formula  space group  system  theory  mean atomic volume [Å3/atom]  observed
K4Hf2(O2)F10  C2/m  -  r²SCAN+rVV10  14.4  -
PbAl2Te4  I422  -  r²SCAN+rVV10  32.0  -
BaGaSi5  Pnma  -  DFT (r2SCAN)  20.7  -
BaNiO2  Cmcm  -  r²SCAN+U+rVV10  15.4  volume = 15.66 Å³/atom (diffraction)
NaCu3S3  P63/mmc  no spin  r²SCAN+rVV10  17.0  -
Al3Ge10P3  Pmm2  -  r²SCAN+rVV10  21.8  -
MoC  Pm-3m  -  DFT (r2SCAN)  12.3  -
indium sesquiselenide (In2Se3)  Cmc21  -  r²SCAN+rVV10  26.1  In2Se3 (R-3m): volume = 27.85 Å³/atom (diffraction)